[HSE06] TiSnO3 (#148): theoretical band gap = 2.51 eV; vs observed: band gap = 1.82 eV (powder, diffuse reflectance)